First-principles data

## Mn2VSe3 in P63/mcm
hybrid DFT (HSE06) results
calculated least direct gap: 3.01 eV

## Ag3SbS3 (silver orthothioantimonite) in P63
hybrid DFT (HSE06) results
calculated least direct gap: 2.36 eV

## CsAgTe in P4/nmm
hybrid DFT (HSE06) results
calculated least direct gap: 1.80 eV

## Cs2PtHg in Fm-3m
hybrid DFT (HSE06) results
calculated least direct gap: 1.00 eV

## K3MnH5 in I4/mcm
hybrid DFT (HSE06) results
calculated least direct gap: 4.13 eV

## Se15Br2Cl2 in C2
hybrid DFT (HSE06) results
calculated least direct gap: 1.63 eV

## Tl2PdI4Br2 in P21/c
hybrid DFT (HSE06) results
calculated least direct gap: 0.42 eV

## CrSbS in P213
r²SCAN+rVV10 results
calculated least direct gap: 1.30 eV

## LaLu2O3F3 in Cm
hybrid DFT (HSE06) results
calculated least direct gap: 6.34 eV
density: 8.02 g/cm³
energy above competing phases: 67 meV/atom

## Cs2NaInF6 in Fm-3m
hybrid DFT (HSE06) results
calculated least direct gap: 7.78 eV
density: 4.76 g/cm³
energy above competing phases: -32 meV/atom
experiment: density = 4.87 g/cm³ (K2NaCrF6 type, X-ray density)

## LiRaF3 in P4/nmm
r²SCAN0 results
calculated least direct gap: 9.94 eV
density: 6.58 g/cm³
energy above competing phases: 106 meV/atom

## Zr3Ni4Sb2As2 in I-42m
DFT (r2SCAN) results
calculated least direct gap: 1.11 eV

## TlAgTe in Pnma
hybrid DFT (HSE06) results
calculated least direct gap: 1.22 eV

## Mg3AlN3 in R3m
hybrid DFT (HSE06) results
calculated least direct gap: 3.20 eV

## Mn2FeGeO7(OH) in Pm
DFT (r2SCAN) results
calculated least direct gap: 1.01 eV

## Ba2YBiO6 in C2/m
DFT (PBE) results
calculated least direct gap: 1.87 eV

## TlPb(NO2)3 in P1
DFT (r2SCAN) results
calculated least direct gap: 2.33 eV

## Hf3O4F4 in Cmmm
hybrid DFT (HSE06) results
calculated least direct gap: 6.18 eV

## ZnHf(BO3)2 in R-3
hybrid DFT (HSE06) results
calculated least direct gap: 6.65 eV
density: 6.06 g/cm³
energy above competing phases: 49 meV/atom

## thortveitite-type dimagnesium diphosphate
hybrid DFT (HSE06) results
calculated least direct gap: 7.76 eV
density: 3.14 g/cm³
energy above competing phases: 6 meV/atom
experiment: Mg2P2O7 (monoclinic, P21/c): density = 3.06 g/cm³

## ThI2Br2 in P4bm
hybrid DFT (HSE06) results
calculated least direct gap: 2.72 eV

## Mg3CdTe4 in P-43m
hybrid DFT (HSE06) results
calculated least direct gap: 2.76 eV
experiment: Mg3CdTe4 (alloy, F-43m): band gap = 2.8 eV (film)

## SrLaVTcO6 in Pc
DFT (r2SCAN) results
calculated least direct gap: 0.45 eV

## TlI (thallous iodide) in Fm-3m
HSEsol results
calculated least direct gap: 2.44 eV
density: 6.60 g/cm³
energy above competing phases: -151 meV/atom
experiment: TlI (Cmcm): band gap = 2.8 eV; TlI (yellow rhombic, Cmcm): density = 7.1 g/cm³